DFT-PBE gives barium bromoiodide (space group Pnma) a volume per atom of 38.5 A^3/atom.
r2SCAN+rVV10 predicts that K3TiS4 (space group C2/m) has a formation energy of -1.34 eV atom⁻¹.
DFT-HSE06 predicts that Ba₄Sb₂O (space group I4mm) has a calculated minimum direct band gap of 1.17 eV.
DFT-r2SCAN gives Gd₂Pt₃AuGe₄ (space group P4̄m2) a bulk elastic modulus of 136 GPa.
PBEsol+DMFT at 600 K gives Zn₇Mn₂O₉ (space group P31m) (double counting: following, kelvin: 600) a spectral weight on magnetic ions normalised to the total at the poorer edge of the DMFT energy gap, assigned 0 if there is no gap or a broad band sets it of 0.0 %.
r2SCAN+rVV10 gives Sn3(PO4)F3 (space group R3) a volume per atom of 16.6 A^3/atom. Experimentally, it has a volume of 17.34 Å³/atom (diffraction).
DFT-r2SCAN predicts that Rb₃CuC₄ (space group I4̄m2) has a density of 2.88 g/cc, an E_compound − E_competing phases of 257 meV per atom and an E_coh of 4.35 eV atom⁻¹.
DFT-r2SCAN gives Ba₅PbGe₂ (space group I4/mcm) a net magnetization of 0.00 μB/atom.